## BaHf6N9 (P-1)
DFT (r2SCAN) results
volume: 14.8 Å³ per atom

## SrTe2 (I4/mcm)
r²SCAN+rVV10 results
volume: 34.5 Å³ per atom

## Sc2B3C (P6/mmm)
DFT (PBEsol) results
volume: 9.2 Å³ per atom

## αII-vanadyl phosphate
DFT (r2SCAN) results
volume: 11.4 Å³ per atom
observed: VO(PO4) (Pnma): volume = 11.87 Å³/atom (diffraction)

## K2PbSnI2Cl4 (P21/c)
r²SCAN+rVV10 results
volume: 34.4 Å³ per atom

## MgZnO2 (Fd-3m)
DFT (r2SCAN) results
volume: 9.5 Å³ per atom

## Hf7SnB12Sb (P3m1)
DFT (PBEsol) results
volume: 11.9 Å³ per atom

## ZrVSi (I4/mmm)
DFT (r2SCAN) results
volume: 16.5 Å³ per atom
observed: ZrVSi (P4/nmm): volume = 16.41 Å³/atom (diffraction)

## K18Ni10Sn11O40 (P1)
r²SCAN+U results
volume: 13.4 Å³ per atom

## Pd9Au2Hg2InSb2 (P4mm)
DFT (r2SCAN) results
volume: 16.9 Å³ per atom

## Cu15Sb4BTe20 (I-4)
DFT (r2SCAN) results
volume: 27.0 Å³ per atom

## Cs2Sb2TeSe3 (P-1)
r²SCAN+rVV10 results
volume: 37.0 Å³ per atom

## NiTi(PO4)2 (P2_1/m)
r²SCAN+U results
volume: 11.4 Å³ per atom

## RbH3C4O4Cl4 (P-1)
HSE06+D3 results
volume: 15.8 Å³ per atom
observed: volume = 16.44 Å³/atom (295 K, diffraction)

## titanium diantimonide (Pnma)
r²SCAN+rVV10 results
volume: 21.7 Å³ per atom
observed: TiSb2 (I4/mcm): volume = 21.42 Å³/atom (293 K, diffraction)

## CsInSn3Se2S6 (P-3m1)
r²SCAN+rVV10 results
volume: 31.3 Å³ per atom